Crystal & Space group & System & Functional & Result & measured \\
\hline
PtPd$_2$NiGe$_4$ & Pm & uniaxial strain ∥ [100]: -1.5% & GGA-PBE & average DOS within approximately ±0.2 eV of the Fermi level 0.334 states/eV per atom; strain energy 1.354 meV/atom; uniaxial stress (tension positive) -1.877 GPa & - \\
CuBiO$_2$ & P4mm & - & GGA-PBEsol & average DOS within approximately ±0.2 eV of the Fermi level 0.185 states/eV per atom; ⟨v$_F$⟩ 5.310 10⁵ m/s & - \\
Ga$_2$Al$_2$N$_3$Sb & P3m1 & - & GGA-PBE & average DOS within approximately ±0.2 eV of the Fermi level 0.145 states/eV per atom & - \\
face-centered cubic Pd & - & - & LDA & average DOS within approximately ±0.2 eV of the Fermi level 2.055 states/eV per atom; ⟨v$_F$⟩ 3.071 10⁵ m/s; Hill-averaged shear modulus G$_H$ 57.32 GPa; isotropic Young's modulus in the Voigt–Reuss–Hill (VRH) scheme 158.6 GPa; elastic stiffness c11 272.6 GPa; elastic stiffness c12 204.1 GPa & shear modulus 43 GPa (polycrystal, coarse-grained, fully dense), Young's modulus 113 GPa (fcc), C11 221 GPa (fcc, single crystal), C12 176.1 GPa (0 K, low-temperature limit) \\
TiGa$_8$ & I4/mmm & - & r²SCAN & average DOS within approximately ±0.2 eV of the Fermi level 0.616 states/eV per atom & - \\
YIn$_3$ & Pm$\bar{3}$m & in the YTl$_3$ lattice & SCAN & average DOS within approximately ±0.2 eV of the Fermi level 0.431 states/eV per atom & - \\
Ge$_2$PbC$_3$ & P3m1 & uniaxial strain ∥ [0001]: -1.5% & r²SCAN & average DOS within approximately ±0.2 eV of the Fermi level 0.108 states/eV per atom; strain energy 2.592 meV/atom; uniaxial stress (tension positive) -4.050 GPa & - \\
In$_2$Al$_2$O$_3$S$_3$ & R3 & P = 15 GPa & RPBE & average DOS within approximately ±0.2 eV of the Fermi level 0.166 states/eV per atom & - \\